Simulation summary

| Formula | Symmetry | System | measured | Theory | Remark | Highest optical phonon frequency at Γ [1/cm] |
|---|---|---|---|---|---|---|
| Ba2HgGe | Fm-3m | - | - | GGA-PBEsol | without LO-TO splitting | 100 |
| Sr₂ZrSnO₆ | Pm, No. 6 | - | - | r²SCAN | without LO-TO splitting | 754 |
| BaB2GeO6 | R-3 | +1.5% uniaxial strain along [0001] | - | GGA-PBEsol | without LO-TO splitting | 1221 |
| Na2HfO3 | C2/c | - | - | SevenNet-l3i5 (machine-learned potential) | without LO-TO splitting | 703 |
| gamma-InSe | R3m, No. 160 | [11̄00], [0001] shear strain component = +4.5% | unstrained InSe (gamma (layered), R3m): highest zone-centre phonon = 227 cm⁻¹ (Raman) | r2SCAN+D3(BJ) | without LO-TO splitting | 229 |
| BaCu₂As₂ | P4/mmm, No. 123 | cell parameters taken from BaPd₂As₂ | - | PET-MAD-S 1.6 (machine-learned potential) | without LO-TO splitting | 179 |
| Ga₅N₃As₂ | R3m, No. 160 | - | - | CHGNet 0.3.0 (machine-learned potential) | doubtful: it relaxed to a cell whose proportions differ from the given one's by over 8%; without LO-TO splitting | 514 |
| Fe₃Ge | Pm3̄m, No. 221 | - | - | LDA | without LO-TO splitting | 293 |
| K₂ZrH₆ | P6̄2m, No. 189 | - | - | r²SCAN | doubtful: two programs disagree under PBEsol; without LO-TO splitting | 1385 |
| antiperovskite La₃InO | - | at p = 1 GPa | - | HSE | without LO-TO splitting | 349 |
| Al₅N₂As₂Sb | R3m, No. 160 | - | - | GGA-PBEsol | without LO-TO splitting | 686 |
| SrTiSi₂O₇ | Cmcm, No. 63 | uniaxial [001] strain of -0.75% | - | r²SCAN | without LO-TO splitting | 1252 |
| Rh₃AsP | I2₁2₁2₁, No. 24 | (100) in-plane biaxial strain of +2.4% | - | r²SCAN | without LO-TO splitting | 375 |
| Fr₄AuBr₃ | Cmmm, No. 65 | - | - | r²SCAN | without LO-TO splitting | 79 |
| ordered Mg₀.₂Zn₀.₈S₀.₂Te₀.₈ | I4̄, No. 82 | - | - | r²SCAN | without LO-TO splitting | 278 |
| Y₂ZrInN | P4/mmm, No. 123 | - | - | SevenNet-0 (machine-learned potential) | without LO-TO splitting | 368 |
| MgZrRu₄ | F4̄3m, No. 216 | biaxially strained by +3% in the (001) plane, cell otherwise fixed | - | HSE | without LO-TO splitting | 267 |
| ordered Ga₀.₅Al₀.₅P₀.₇₅Sb₀.₂₅ | R3m, No. 160 | [0001], [11̄00] shear strain component = +4.5% | - | MACE-MPA-0 (machine-learned potential) | without LO-TO splitting | 434 |
| Ge2STe3 | Cm | - | - | LDA | without LO-TO splitting | 369 |
| ScAgCuSi | F4̄3m, No. 216 | - | - | GGA-PBEsol | without LO-TO splitting | 248 |
| rock-salt CaO | - | [110], [001] shear strain component = +1.8% | unstrained CaO (Fm-3m): highest zone-centre phonon = 311 cm⁻¹ | r²SCAN | without LO-TO splitting | 285 |
| ThTeF2 | Pmmn | -2.4% uniaxial strain along [001] | - | PET-OMat-S (machine-learned potential) | without LO-TO splitting | 367 |
| L21 Co₂FeAl | - | (001) in-plane biaxial strain of -2% | - | SevenNet-0 (machine-learned potential) | without LO-TO splitting | 323 |
| TiMo₂AlC₂ MAX phase | - | - | highest zone-centre phonon = 704.2 cm⁻¹ (powder, Raman) | HSE | without LO-TO splitting | 759 |